Cu4GeSiO8 (I-4) was studied in PBE, where its mass per unit volume equals 4.764 g/cm3, its average nearest-neighbor distance equals 1.789 Å, its a equals 7.078 Å, its cell length c equals 6.718 Å and its average nearest-neighbor distance at the 4-coordinate Cu site equals 1.971 Å.
Cs2AuPCl6 (P4/mmm, No. 123) was studied in PBEsol, where its mass per unit volume equals 4.424 g/cm3, its average nearest-neighbor distance equals 2.654 Å, its a equals 4.955 Å, its cell length c equals 10.80 Å and its average nearest-neighbor distance at the 6-coordinate P site equals 2.441 Å.
Zr2Si4C3Ge3 (P3m1) was studied in PBEsol, where its mass per unit volume equals 4.356 g/cm3, its average nearest-neighbor distance equals 2.138 Å, its a equals 3.730 Å, its cell length c equals 17.36 Å and its average Zr-site bond length (first coordination sphere) equals 2.159 Å.
V4Ni4GaSi3 (P-43m, No. 215) was studied in PBE, where its mass per unit volume equals 5.903 g/cm3, its average nearest-neighbor distance equals 2.360 Å, its a equals 5.503 Å and its average nearest-neighbor distance at the 10-coordinate Ga site equals 2.632 Å.
Within rev-vdW-DF2, ScBN2 (Pmm2, No. 25) is found to have a mass per unit volume of 3.407 g/cm3, an average nearest-neighbor distance of 1.618 Å, an a of 2.769 Å, a b-axis lattice constant of 5.119 Å, a cell length c of 5.761 Å and an average nearest-neighbor distance at the 3-coordinate Sc site of 2.034 Å.
TaSnS3Se (P3m1, No. 156) was studied in PBE+D3(BJ), where its mass per unit volume equals 6.266 g/cm3, its average nearest-neighbor distance equals 2.558 Å, its a equals 3.469 Å, its cell length c equals 12.07 Å and its average nearest-neighbor distance at the 6-coordinate Sn site equals 2.582 Å.
BaPbTi2O6 (Fm-3m, No. 225) was studied in LDA, where its mass per unit volume equals 7.384 g/cm3, its average nearest-neighbor distance equals 2.123 Å, its a equals 7.843 Å and its average nearest-neighbor distance at the 12-coordinate Pb site equals 2.773 Å.
Within PBE, monoclinic hafnia (P2_1/c, No. 14) is found to have a mass per unit volume of 9.953 g/cm3, an average nearest-neighbor distance of 2.078 Å, an a of 5.143 Å, a b-axis lattice constant of 5.194 Å, a cell length c of 5.334 Å and a conventional unit cell angle β of 99.59 deg. Experimentally, it has a density of 10050 kg/m³ (monoclinic) and a = 5.117, b = 5.175, c = 5.291 Å (on the paper's own axes).
Li2MgI4 (P-42m, No. 111) was studied in PBE, where its mass per unit volume equals 3.416 g/cm3, its average nearest-neighbor distance equals 2.776 Å, its a equals 6.518 Å, its cell length c equals 6.246 Å and its average nearest-neighbor distance at the 4-coordinate Mg site equals 2.767 Å.
Cu5In (Pmm2, No. 25) was studied in PBEsol, where its mass per unit volume equals 9.082 g/cm3, its average nearest-neighbor distance equals 2.497 Å, its a equals 2.981 Å, its b-axis lattice constant equals 4.073 Å, its cell length c equals 13.03 Å and its average nearest-neighbor distance at the 12-coordinate Cu site equals 2.652 Å.
SnTeClI (Cm, No. 8) was studied in PBE+D3(BJ), where its mass per unit volume equals 4.850 g/cm3, its average nearest-neighbor distance equals 2.855 Å, its a equals 14.88 Å, its b-axis lattice constant equals 4.121 Å, its cell length c equals 18.35 Å and its conventional unit cell angle β equals 95.78 deg.
Within PBEsol, LaNbCoAu (Amm2, No. 38) is found to have a mass per unit volume of 9.993 g/cm3, an average nearest-neighbor distance of 2.635 Å, an a of 3.628 Å, a b-axis lattice constant of 3.341 Å, a cell length c of 13.37 Å and an average nearest-neighbor distance at the 7-coordinate Nb site of 2.694 Å.
rutile vanadium dioxide (P4_2/mnm, No. 136) was studied in PBE, where its mass per unit volume equals 4.619 g/cm3, its average nearest-neighbor distance equals 1.922 Å, its a equals 4.584 Å, its cell length c equals 2.838 Å and its average nearest-neighbor distance at the 6-coordinate V site equals 1.930 Å. Experiment gives it a density of 4.65 g/cm³ (C4 (rutile type)) and a = 4.55, c = 2.87 Å (rutile type).
Within PBE, LaFePtGa2 (I-4m2, No. 119) is found to have a mass per unit volume of 9.132 g/cm3, an average nearest-neighbor distance of 2.668 Å, an a of 4.254 Å, a cell length c of 10.64 Å and an average nearest-neighbor distance at the 5-coordinate Ga site of 2.539 Å.
KScZr2O6 (Amm2) was studied in r2SCAN, where its mass per unit volume equals 4.263 g/cm3, its average nearest-neighbor distance equals 2.096 Å, its a equals 8.225 Å, its b-axis lattice constant equals 5.716 Å, its cell length c equals 6.007 Å and its average nearest-neighbor distance at the 6-coordinate Zr site equals 2.098 Å.
ordered CoGe0.5Si0.5 (P2_1/m, No. 11) was studied in PBEsol, where its mass per unit volume equals 7.563 g/cm3, its average nearest-neighbor distance equals 2.280 Å, its a equals 5.314 Å, its b-axis lattice constant equals 3.001 Å, its cell length c equals 6.019 Å and its conventional unit cell angle β equals 90.17 deg.